Computed values

Task: estimate the DFT (LDA) result for CoPdNi2 (space group R3m) (+2.4% biaxial strain in the (0001) plane).
Answer: magnetic moment 0.8 μB/atom

Task: estimate the r2SCAN+SOC result for monoclinic Cu2Ga2STe3 (space group C2) ((001) biaxial strain, ε∥ = +2%, ε⊥ = 0).
Answer: calculated band gap 0.5 eV

Task: estimate the DFT-r2SCAN result for NaFeO6I (space group P312) (remark: doubtful).
Answer: CBM effective mass 4.12 mₑ

Task: estimate the DFT-PBEsol result for orthorhombic cobalt digermanide (space group Cmce) ((001) biaxial strain, ε = +0.75%).
Answer: mean atomic volume 14 Å3/atom

Q: What does DFT-PBEsol give for rhombohedral Ti2Si3C5 (space group R3m)?
A: The elastic Debye temperature θD is 734.6 K.

Q: What does DFT-HSE06 give for tetragonal TiTaNb2Ge2 (space group P4mm)?
A: The N(E) within ~0.4 eV of EF is 0.338 states/eV per atom.

Measurements on PbSe0.5Te0.5 (alloy, Fm-3m) find a band gap of 0.3 eV (300 K, optical gap).
Task: estimate the DFT-HSE06 result for Pb2SeTe (space group P-3m1).
Answer: calculated minimum direct band gap 1.405 eV

Task: estimate the evGW@r2SCAN result for hexagonal YHBrI (space group P6_3mc) (pressure: 3 GPa).
Answer: calculated minimum direct band gap 5.320 eV